DFT results

crystal & symmetry & system & method & result & expt. \\
\hline
Ge$_3$Si$_3$N$_8$ & No. 146 & constrained to the Zr$_3$Si$_3$N$_8$ lattice & DFT (PBEsol) & min. optical phonon freq. at Γ (imag. as negative) 149.3 1/cm & - \\
RbBr & Pm-3m & +6.75% shear strain between [001] and [110] & DFT (PBEsol) & min. optical phonon freq. at Γ (imag. as negative) 58.92 1/cm; orientationally averaged electronic relative permittivity ε$_r$,∞ 2.997; long-wavelength refractive index n$_∞$ averaged over polarisation directions 1.731 & unstrained RbBr (Fm-3m): electronic permittivity = 2.36, refractive index = 1.553 (powder, at 589 nm, grain immersion in white light) \\
Ga$_3$InN$_4$ & No. 115 & (001)-plane biaxial strain: +2.4% & GFN1-xTB (tight binding) & min. optical phonon freq. at Γ (imag. as negative) 79.53 1/cm & - \\
SnO & - & atomically thin sheet, both in-plane lattice constants changed by +0.5% & DFT-LDA & min. optical phonon freq. at Γ (imag. as negative) 95.89 1/cm & - \\
GaIn$_2$AlO$_6$ & No. 146 & - & SevenNet-0 (machine-learned potential) & min. optical phonon freq. at Γ (imag. as negative) 128.8 1/cm & - \\
B$_2$NP & No. 156 & +1% uniaxial deformation along [1$\bar{1}$00] & GFN1-xTB (tight binding) & min. optical phonon freq. at Γ (imag. as negative) 266.6 1/cm & - \\
MnFeCo6 & P4/mmm & - & MACE-MPA-0 (machine-learned potential) & min. optical phonon freq. at Γ (imag. as negative) 131.6 1/cm & - \\
In$_2$S$_3$ & No. 167 & - & DFT (PBE) & min. optical phonon freq. at Γ (imag. as negative) 59.21 1/cm & - \\
ZnMg$_2$O$_3$ & No. 139 & +1.5% shear, axes [001] and [110] & DFT (PBEsol) & min. optical phonon freq. at Γ (imag. as negative) 158.9 1/cm; orientationally averaged electronic relative permittivity ε$_r$,∞ 3.841; long-wavelength refractive index n$_∞$ averaged over polarisation directions 1.960 & - \\
SnCu$_2$Ag & No. 216 & - & PET-OMat-S (machine-learned potential) & min. optical phonon freq. at Γ (imag. as negative) 91.66 1/cm & - \\
YB$_6$ & No. 221 & - & PBEsol+SOC & min. optical phonon freq. at Γ (imag. as negative) 107.0 1/cm & - \\
ZnCdMg$_2$O$_4$ & No. 123 & (100)-plane biaxial strain: -1.5%, cell clamped out of plane & PW91 & min. optical phonon freq. at Γ (imag. as negative) 120.0 1/cm & - \\
Na$_2$PO$_8$I & No. 143 & - & SevenNet-0 (machine-learned potential) & min. optical phonon freq. at Γ (imag. as negative) -79.49 1/cm & - \\
SiGeO$_4$ & No. 109 & uniaxial ε_[001] = +2%, ε$_⊥$ = 0 & rigid-ion Morse (force field) & min. optical phonon freq. at Γ (imag. as negative) 165.4 1/cm & - \\
ScLa & No. 123 & (001)-plane biaxial strain: +2% & DFT (PBEsol) & min. optical phonon freq. at Γ (imag. as negative) 160.8 1/cm & - \\
ZnAl2S4 & - & sheet & revPBE & min. optical phonon freq. at Γ (imag. as negative) 45.56 1/cm & - \\